crystal, space group, system, method, remark, result, measured
MnSr2Si2O7, "P-42_1m, #113", -, HSE, -, computed maximum gap around the Fermi energy 3.954 eV; computed energy gap between occupied and unoccupied states 3.954 eV; highest spin magnetic moment among all atomic sites 4.257 Bohr magnetons, -
Fr2NaTlCl6, Fm-3m, -, HSE, doubtful, computed maximum gap around the Fermi energy 3.201 eV, -
monoclinic indium germanate, -, "As on the In site (As_In), 1-in-6 replacement", GGA-PBEsol, -, computed maximum gap around the Fermi energy 1.923 eV; computed energy gap between occupied and unoccupied states 1.923 eV, undoped In2Ge2O7 (C2/m): band gap = 4.43 eV
monoclinic zirconia, -, "In on the Zr site (In_Zr), 1-in-16 replacement", HSEsol, -, computed maximum gap around the Fermi energy 3.384 eV; computed energy gap between occupied and unoccupied states 1.878 eV; net spin magnetic moment per cell 1 Bohr magnetons; highest spin magnetic moment among all atomic sites 0.577 Bohr magnetons, undoped ZrO2 (P21/c): band gap = 5.3 eV